Cs2Hg6S7 [P42nm] by r²SCAN+D4 → formation energy -0.54 eV/atom
WTe2 (tungsten telluride) [Pmn21] by MS2 → formation energy -0.13 eV/atom [lab value: formation enthalpy = -38 kJ/mol (single crystal, 298.15 K, fluorine combustion calorimetry)]
RhSi (rhodium monosilicide) [P21/c] by rVV10 → volume 13.8 Å³/atom [lab value: volume = 13.04 Å³/atom (diffraction)]
hexagonal lanthanum oxysulphide by r²SCANh → calculated least direct gap 4.29 eV